Calculated properties

When HfCuSn (P-62m) is calculated with r²SCAN, the formation enthalpy is -0.23 eV per atom. When C28H14F2N4 (P-1) is calculated with rVV10, the calculated minimum direct band gap is 0.173 eV. When VNi₅ (C2/m) is calculated with PBEsol, the formation enthalpy is -0.18 eV per atom. We ran PBEsol on FeNbGe2 (Pmmn) (spins 90° spiral) and found that its net spin moment is 0.00 μB per atom. We ran PET-OMat-S (machine-learned potential) on SrVAlS4 (P4/nbm) (remark: without LO-TO splitting) and found that its highest phonon wavenumber at q = 0 (without LO–TO splitting) is 466 1/cm. We ran HSE06 on Li₃In (I4/mmm) and found that its atomic volume is 18.3 Å³ per atom. When CeIr3 (R-3m) (-1.6% uniaxial strain along [11-20]) is calculated with PET-OMat-S (machine-learned potential), the atomic volume is 18.0 Å³ per atom. Measurements on unstrained CeIr3 (R-3m) find a volume of 17.65 Å³/atom (diffraction). We ran OFR2 on Al5N3PAs (Imm2) and found that its calculated bandgap energy is 0.00 eV. When Fe₃Sn₂ (R3̄m) (ε_[0001] = +3%, uniaxial) is calculated with PBEsol, the net spin moment is 1.20 μB per atom. Experiment gives Fe3Sn2 (R-3m) a net moment of 1.26 μB/atom (roughly, at 5 K, by magnetometry, on a single crystal). When TaNbWMo (Imm2) is calculated with LAK (remark: doubtful: it includes the strain energy of another functional's geometry), the total energy with respect to the P4mm-ordered phase is 1.134 meV/atom. We ran PET-OMat-S (machine-learned potential) on V₈Cr (I4/mmm) and found that its formation enthalpy is -0.02 eV per atom. When V₂SnO₆ (C2/c) is calculated with HSE06, the calculated minimum direct band gap is 0.873 eV. When In₄Al₃P₅As₂ (R3m) (uniaxial ε_[112̄0] = +3%, ε⊥ = 0) is calculated with HSE06, the calculated bandgap energy is 1.52 eV. We ran MACE-MPA-0 (machine-learned potential) on MnNi₃Pt (I4mm) (remark: not the ground state) and found that its atomic volume is 12.5 Å³ per atom. When BaSrIr₂Rh₄In₈ (P2/m) is calculated with HSE06, the atomic volume is 22.1 Å³ per atom. We ran GLLB-SC on Hf₂CN₄ (P3̄m1) (+1% isotropic strain within the (0001) plane) and found that its calculated bandgap energy is 4.18 eV.